Calculated properties

formula; symmetry; case; method; result; measured
Cu1 Eu1 O6 Te1; P-31c; -; r2SCAN; "density-of-states mass of conduction electrons 12 m0; effective density of states in the conduction band at 300 K 1.1e+21 cm⁻³; separation between the lowest conduction band and the next one of the same spin 0.00 eV; hole effective mass m_p* 4.8 m0; hole density-of-states effective mass 4.9 m0; effective density of states in the valence band at 300 K 2.7e+20 cm⁻³"; -
Ag4 Ga1 Sc5; P4/mmm; -; r2SCAN; N(E_F) 0.68 per eV per atom; -
Ga2 Mg7 Zn2; C2/m; -; r2SCAN; N(E_F) 0.34 per eV per atom; -
Mn2FeSnN; P4/mmm; 119Sn Mössbauer spectrum; r2SCAN; "chemical isomer shift of tin relative to SnO2 or CaSnO3 1.76 mm/s; electric quadrupole splitting at the tin nucleus -0.48 mm/s; tin electric field gradient (V_zz) 5.60 ×10²¹ V/m²; Sn-site field-gradient asymmetry parameter 0.45"; -
Ba3P4O13; P1; -; r2SCAN; volume per atom 15.3 Å³/atom; Ba3P4O13 (P-1): volume = 15.02 Å³/atom (293 K, diffraction)
α-zirconium; -; -; r2SCAN; "ε″ (interband, 0.5 eV) 35; ε″ (interband, 0.75 eV) 62; ε″ (interband, 1 eV) 40; ε″ (interband, 1.25 eV) 41; ε″ (interband, 1.5 eV) 39; ε″ (interband, 2 eV) 29"; -
Hf2 In3 Mg1; Cmmm; -; r2SCAN; "small-sphere absorption in water over the 400–700 nm range 11 μm²/μm³; small-sphere absorption in water over the 700–1350 nm range 5.0 μm²/μm³"; -
C9H9N; P21/c; -; r2SCAN+rVV10; "nitrogen electric field gradient (V_zz) -8.88 ×10²¹ V/m²; N-site field-gradient asymmetry parameter 0.16; N quadrupolar coupling magnitude 4.39 MHz; highest nuclear quadrupole resonance frequency of nitrogen 3.47 MHz"; -